Crystal	Space group	System	observed	Method	Remark	Result
CaCoF5	Immm	-	-	DFT (r2SCAN)	-	largest spin moment on one atom 3.219 μB
ScHSSe	Cmc2_1	under biaxial strain of +3% in the (010) plane	-	r²SCAN+D3(BJ)	-	longest distance from S to its first shell of neighbours 2.627 Å; strain normal to the (010) plane -2.587 %
Fe5Ga2Al	I4/mmm	FM ordering	-	DFT-PBEsol	-	density of states within about 0.2 eV of the Fermi level 1.151 states/eV per atom; spin polarisation near the Fermi level -49.60 %; largest spin moment on one atom 2.404 μB
V2Au	C2/m	+1% biaxial strain in the (100) plane	-	DFT (r2SCAN)	-	lattice constant a 9.277 Å; lattice constant b 3.203 Å; lattice constant c 6.258 Å; density 11.22 g/cm³; mean distance to the nearest neighbour 2.563 Å; shortest distance from V to its first shell of neighbours 2.477 Å
SrAu4Bi4	I4/m	-	-	DFT (LDA)	-	calculated band gap 0.0 eV
CaCdPH	P6_3mc	under biaxial strain of +2% in the (0001) plane, other dimensions fixed	-	TASK	-	mean electron effective mass 0.47 electron masses
Y3ScAl4	Im-3m	-	-	DFT (r2SCAN)	-	formation energy -0.4 eV per atom
NbMoCo8Al2	P3m1	-	-	DFT-PBEsol	-	lowest optical phonon at the zone centre (negative if imaginary) 56.35 cm⁻¹
CaZrIrAl	F-43m	-	-	DFT-PBEsol	-	formation energy -0.5 eV per atom
Be8ZrTa3	Fmmm	-	-	hybrid DFT (HSE06)	-	formation energy -0.2 eV per atom
β-HgS	F-43m	-	HgS (F-43m): optical gap = 0.54 eV (film, absorption edge from transmission and reflection)	sX-LDA	-	calculated band gap 0.2 eV
WCo4Rh4	Cm	+2% biaxial strain in the (100) plane, other dimensions held	-	hybrid DFT (HSE06)	-	density of states within about 0.2 eV of the Fermi level 0.442 states/eV per atom; spin polarisation near the Fermi level -33.32 %; largest spin moment on one atom 2.275 μB
ZrAlGe	Cmcm	-	-	vdW-DF-cx	doubtful: it includes the strain energy of another functional's geometry	formation energy -0.6 eV per atom
TaNbS4	P2/m	-	-	r²SCAN+D3(BJ)	-	volume 20 Å³ per atom
calcium titanate-type magnesium aluminium oxide	-	under biaxial strain of +3.6% in the (001) plane	-	DFT (r2SCAN)	-	calculated smallest direct gap 5.502 eV
Ti5Se4	I4/m	at 2.5 GPa	-	SOGGA	-	volume 17 Å³ per atom